Simulation summary

According to DFT-PBEsol, BaFBr (space group P4/nmm) (on the lattice of BaFCl) (remark: without LO-TO splitting) has a highest zone-center phonon frequency of 288 cm-1.

At the PET-OMat-S (machine-learned potential) level, CaMg<sub>2</sub>Bi<sub>2</sub> (space group P-3m1, no. 164) (-0.5% [1-100] uniaxial strain) (remark: without LO-TO splitting) shows a highest zone-center phonon frequency of 224 cm-1.

At the MACE-MPA-0 (machine-learned potential) level, ordered Na<sub>0.5</sub>Li<sub>0.5</sub>Fe<sub>2</sub>O<sub>3</sub> (space group P-3m1, no. 164) (remark: without LO-TO splitting) shows a highest zone-center phonon frequency of 494 cm-1.

At the PET-OMat-S (machine-learned potential) level, RuIrO<sub>3</sub> (space group R3c, no. 161) (remark: doubtful: it relaxed to a cell whose proportions differ from the given one's by over 8%; without LO-TO splitting) shows a highest zone-center phonon frequency of 563 cm-1.

Experiment gives GaSb (zinc blende, F-43m) a highest zone-centre phonon of 225.6 cm⁻¹ (Raman scattering). At the WC level, wurtzite GaSb (space group P6<sub>3</sub>mc, no. 186) (remark: without LO-TO splitting) shows a highest zone-center phonon frequency of 224 cm-1.

At the DFT-PBEsol level, In (space group P6<sub>3</sub>/mmc, no. 194) (remark: without LO-TO splitting) shows a highest zone-center phonon frequency of 118 cm-1.

According to PET-OMAD-S (machine-learned potential), TaTiN (space group P31m, no. 157) (remark: without LO-TO splitting) has a highest zone-center phonon frequency of 596 cm-1.

According to DFT-PBE, H<sub>2</sub>HfMoO<sub>6</sub> (space group R-3, no. 148) (remark: without LO-TO splitting) has a highest zone-center phonon frequency of 1269 cm-1.

At the PET-OMat-S (machine-learned potential) level, ordered VSn<sub>0.5</sub>Ge<sub>0.5</sub>H (space group Pmm2, no. 25) (remark: without LO-TO splitting) shows a highest zone-center phonon frequency of 1384 cm-1.

At the PET-OMat-S (machine-learned potential) level, L12 ScIr<sub>3</sub> (remark: without LO-TO splitting) shows a highest zone-center phonon frequency of 249 cm-1.

According to DFT-PBE, L12 TaRh<sub>3</sub> (remark: without LO-TO splitting) has a highest zone-center phonon frequency of 218 cm-1.

At the PBE+D3(BJ) level, AlPS<sub>4</sub> (space group P-42c, no. 112) (+1.6% isotropic strain within the (001) plane) (remark: without LO-TO splitting) shows a highest zone-center phonon frequency of 575 cm-1.

In experiments on Si0.5Ge0.5 (diamond-type random alloy, Fd-3m), the highest zone-centre phonon is 490 cm⁻¹ (film, 300 K, Raman scattering). At the Tersoff (force field) level, ordered Si<sub>0.5</sub>Ge<sub>0.5</sub> (space group Imm2, no. 44) (-0.75% isotropic strain within the (100) plane) (remark: without LO-TO splitting) shows a highest zone-center phonon frequency of 526 cm-1.

According to PET-OMat-S (machine-learned potential), NiCuSn<sub>3</sub> (space group P3m1, no. 156) (remark: without LO-TO splitting) has a highest zone-center phonon frequency of 173 cm-1.

At the PBE+D3(BJ) level, ZrTe2 (space group P-3m1) (remark: without LO-TO splitting) shows a highest zone-center phonon frequency of 224 cm-1.

According to DFT-PBE, GeGaSbS<sub>4</sub> (space group I-4m2, no. 119) (remark: without LO-TO splitting) has a highest zone-center phonon frequency of 240 cm-1.

At the PET-OMAD-S (machine-learned potential) level, YAlN<sub>2</sub> (space group R-3m, no. 166) (remark: without LO-TO splitting) shows a highest zone-center phonon frequency of 639 cm-1.

At the MACE-MPA-0 (machine-learned potential) level, Cd2STe (space group P3m1) (+3% biaxial strain in the (0001) plane) (remark: without LO-TO splitting) shows a highest zone-center phonon frequency of 223 cm-1.

At the DFT-PBEsol level, a 2D slab of MoSe<sub>2</sub> (in-plane ε<sub>xx</sub> = ε<sub>yy</sub> = +2%) (remark: without LO-TO splitting) shows a highest zone-center phonon frequency of 350 cm-1.

According to DFT-PBEsol, ordered In<sub>0.5</sub>Ga<sub>0.25</sub>Al<sub>0.25</sub>P (space group R3m, no. 160) (2 GPa) (remark: without LO-TO splitting) has a highest zone-center phonon frequency of 443 cm-1.

According to PET-MAD-S 1.6 (machine-learned potential), InGa<sub>2</sub>N<sub>2</sub>As (space group Imm2, no. 44) (remark: without LO-TO splitting) has a highest zone-center phonon frequency of 557 cm-1.

At the DFT (LDA) level, ordered In<sub>0.5</sub>Al<sub>0.5</sub>As<sub>0.5</sub>P<sub>0.5</sub> (space group R3m, no. 160) (remark: without LO-TO splitting) shows a highest zone-center phonon frequency of 385 cm-1.

In the lab, InN (F-43m) shows a highest zone-centre phonon of 457 cm⁻¹ (film, Raman scattering). At the DFT-PBE level, wurtzite InN (space group P63mc) (remark: without LO-TO splitting) shows a highest zone-center phonon frequency of 540 cm-1.

At the MACE-MPA-0 (machine-learned potential) level, Hf<sub>3</sub>Nb<sub>3</sub>C<sub>5</sub> (space group Cm, no. 8) (remark: without LO-TO splitting) shows a highest zone-center phonon frequency of 645 cm-1.

At the SevenNet-l3i5 (machine-learned potential) level, TaMoN<sub>2</sub> (space group P-3m1, no. 164) (remark: without LO-TO splitting) shows a highest zone-center phonon frequency of 368 cm-1.

At the DFT (LDA) level, Ga<sub>2</sub>AlAs<sub>3</sub> (space group Imm2, no. 44) (+1% isotropic strain within the (001) plane) (remark: without LO-TO splitting) shows a highest zone-center phonon frequency of 358 cm-1.

At the MACE-MPA-0 (machine-learned potential) level, AgCu<sub>2</sub>Al (space group F-43m, no. 216) (remark: without LO-TO splitting) shows a highest zone-center phonon frequency of 247 cm-1.

At the DFT-PBE level, GaAl<sub>2</sub>P<sub>2</sub>As (space group Imm2, no. 44) (+4.5% [001]/[100] shear strain) (remark: without LO-TO splitting) shows a highest zone-center phonon frequency of 429 cm-1.

According to DFT-r2SCAN, La5Sb3 (space group P63/mcm) (remark: without LO-TO splitting) has a highest zone-center phonon frequency of 145 cm-1.

According to PBE+D3(BJ), YOI (space group P4/nmm, no. 129) (remark: without LO-TO splitting) has a highest zone-center phonon frequency of 507 cm-1.

At the GFN1-xTB (tight binding) level, Ge<sub>2</sub>Si (space group Imm2, no. 44) (remark: without LO-TO splitting) shows a highest zone-center phonon frequency of 324 cm-1.

According to DFT-PBEsol, Sr2Pd5Cd5 (space group P-6m2) (remark: without LO-TO splitting) has a highest zone-center phonon frequency of 244 cm-1.